Calculations on a (110) slab of ScPdIn2 (space group C2/m) (thickness t = 9.0 Å) with hybrid DFT (HSE06) yield a density of electronic states g(E) within roughly 0.2 eV on either side of the Fermi level of 0.462 states/eV per atom.

With DFT (LDA), we obtain for a (100)-oriented film of WRh2Cu (~8 Å slab cut parallel to {110} of the tetragonal parent structure, with Ag occupying the outermost Cu sites) a density of electronic states g(E) within roughly 0.2 eV on either side of the Fermi level of 1.010 states/eV per atom.

Calculations on a (100)-oriented film of dihafnium silicide (Hf2Si) (~10 Å thick) with vdW-DF3-opt2 yield a density of electronic states g(E) within roughly 0.2 eV on either side of the Fermi level of 0.737 states/eV per atom.

Calculations on Nb3MoRu (space group Cmcm) with hybrid DFT (HSE06) yield a density of electronic states g(E) within roughly 0.2 eV on either side of the Fermi level of 0.303 states/eV per atom.

Calculations on a (100) slab of UMn4P2 (space group P4_2/mnm) (thickness t = 10.4 Å) with DFT-PBEsol (remark: doubtful: the cells may be in different spin or electronic states, so their differences needn't come from the stated change) yield a density of electronic states g(E) within roughly 0.2 eV on either side of the Fermi level of 1.673 states/eV per atom.

With DFT-PBEsol, we obtain for a (100) slab of V2WSi2 (space group P4/mbm) (thickness t = 16.1 Å) a density of electronic states g(E) within roughly 0.2 eV on either side of the Fermi level of 0.786 states/eV per atom.

With DFT-PBEsol, we obtain for the (001) surface of Sc5CN4 (space group I4/m) (9.0 Å film) a density of electronic states g(E) within roughly 0.2 eV on either side of the Fermi level of 0.401 states/eV per atom.

With BEEF-vdW, we obtain for Bi2InSbTe6 (space group Imm2) a density of electronic states g(E) within roughly 0.2 eV on either side of the Fermi level of 0.559 states/eV per atom.

With DFT (LDA), we obtain for SrInAlGe2 (space group P3m1) a density of electronic states g(E) within roughly 0.2 eV on either side of the Fermi level of 0.132 states/eV per atom.

With DFT (LDA), we obtain for a (100) slab of BaAuZn2Si (space group I4mm) (thickness t = 8.8 Å) a density of electronic states g(E) within roughly 0.2 eV on either side of the Fermi level of 0.471 states/eV per atom.

With BEEF-vdW, we obtain for a (110) slab of Ta4W5Mo (space group P4/mmm) (thickness t = 9.0 Å) a density of electronic states g(E) within roughly 0.2 eV on either side of the Fermi level of 0.730 states/eV per atom.

Calculations on the (010) surface of Sc3As2S (space group Immm) (5.3 Å film) with MS-PBEl yield a density of electronic states g(E) within roughly 0.2 eV on either side of the Fermi level of 0.357 states/eV per atom.

Calculations on a (11-20) slab of ZrNiCuAl (space group P-6m2) (thickness t = 6.2 Å) with DFT (r2SCAN) yield a density of electronic states g(E) within roughly 0.2 eV on either side of the Fermi level of 0.811 states/eV per atom.

Calculations on the (001) surface of Sr2Ga3 (space group Cmcm) (4.3 Å film) with r²SCAN+D3(BJ) yield a density of electronic states g(E) within roughly 0.2 eV on either side of the Fermi level of 0.428 states/eV per atom.

With DFT (LDA), we obtain for a (110) slab of Ta5Cr (space group C2/m) (thickness t = 9.1 Å) (remark: doubtful) a density of electronic states g(E) within roughly 0.2 eV on either side of the Fermi level of 1.125 states/eV per atom.

Calculations on a (001) slab of Hf2Ta2C3 (space group C2/m) (thickness t = 10.6 Å) with r²SCAN+SOC yield a density of electronic states g(E) within roughly 0.2 eV on either side of the Fermi level of 0.412 states/eV per atom.

Calculations on a (001) slab of CrB-type yttrium monosilicide (space group Cmcm) (thickness t = 22.8 Å) with r²SCAN+D3(BJ)-ATM yield a density of electronic states g(E) within roughly 0.2 eV on either side of the Fermi level of 0.513 states/eV per atom.

With DFT-PBEsol, we obtain for HfTi4N5 (space group I4/mmm) a density of electronic states g(E) within roughly 0.2 eV on either side of the Fermi level of 0.407 states/eV per atom, an arithmetic mean of the Voigt and Reuss shear moduli of 188.1 GPa, a Hill Young's modulus E_H of 463.6 GPa, a C11 of 530.8 GPa, a C12 of 221.5 GPa and a C13 of 126.6 GPa. In the lab, Ti0.8Hf0.2N (alloy, Fm-3m) shows a Young's modulus of 447 GPa (film, Berkovich nanoindentation).

Calculations on TiPd5Cu2 (space group I4/mmm) with r²SCAN+SOC yield a density of electronic states g(E) within roughly 0.2 eV on either side of the Fermi level of 0.305 states/eV per atom.

With HSE03, we obtain for a (11-20) slab of BaSrPdAl (space group R3m) (thickness t = 11.0 Å) a density of electronic states g(E) within roughly 0.2 eV on either side of the Fermi level of 0.818 states/eV per atom.

With r²SCAN+SOC, we obtain for the (110) surface of BaIn3Bi2 (space group C2/m) (10.6 Å film) a density of electronic states g(E) within roughly 0.2 eV on either side of the Fermi level of 0.434 states/eV per atom.

With DFT-PBEsol, we obtain for the (11-20) surface of Ru6Pt (space group R-3m) (6.7 Å film) a density of electronic states g(E) within roughly 0.2 eV on either side of the Fermi level of 1.328 states/eV per atom.

With optPBE-vdW, we obtain for a (110) slab of WCo3Al2 (space group P4/mmm) (thickness t = 5.8 Å) a density of electronic states g(E) within roughly 0.2 eV on either side of the Fermi level of 0.889 states/eV per atom.

With DFT (r2SCAN), we obtain for a (11-20) slab of In2AuCoSb2 (space group R-3m) (thickness t = 8.9 Å) a density of electronic states g(E) within roughly 0.2 eV on either side of the Fermi level of 0.520 states/eV per atom.

Calculations on a (001) slab of AuAgSn2 (space group P2_1/m) (thickness t = 7.0 Å) with vdW-DF yield a density of electronic states g(E) within roughly 0.2 eV on either side of the Fermi level of 0.413 states/eV per atom.

With AM05, we obtain for a (100) slab of CaAu2GaAl (space group I-4m2) (thickness t = 8.3 Å) a density of electronic states g(E) within roughly 0.2 eV on either side of the Fermi level of 0.562 states/eV per atom.

With hybrid DFT (HSE06), we obtain for a (110) slab of LaScZn2 (space group P4/mmm) (thickness t = 4.9 Å) a density of electronic states g(E) within roughly 0.2 eV on either side of the Fermi level of 0.871 states/eV per atom.

With hybrid DFT (HSE06), we obtain for a (11-20) slab of TaMo6 (space group R-3) (thickness t = 17.6 Å) a density of electronic states g(E) within roughly 0.2 eV on either side of the Fermi level of 0.511 states/eV per atom.

Calculations on a (100) slab of La3Cu (space group Imm2) (thickness t = 3.6 Å) with BEEF-vdW yield a density of electronic states g(E) within roughly 0.2 eV on either side of the Fermi level of 1.834 states/eV per atom.

Calculations on a (110)-oriented film of Mg2YAg (approximately 7 Å thick, with Hg on the outermost Mg sites) with DFT (r2SCAN) yield a density of electronic states g(E) within roughly 0.2 eV on either side of the Fermi level of 0.672 states/eV per atom.

Calculations on the (10-10) surface of V3Cr3Ge2 (space group R32) (3.8 Å film) with HSEsol yield a density of electronic states g(E) within roughly 0.2 eV on either side of the Fermi level of 0.534 states/eV per atom.

With r²SCAN+SOC, we obtain for a (010) slab of VMoAs4 (space group Cm) (thickness t = 9.8 Å) a density of electronic states g(E) within roughly 0.2 eV on either side of the Fermi level of 0.435 states/eV per atom.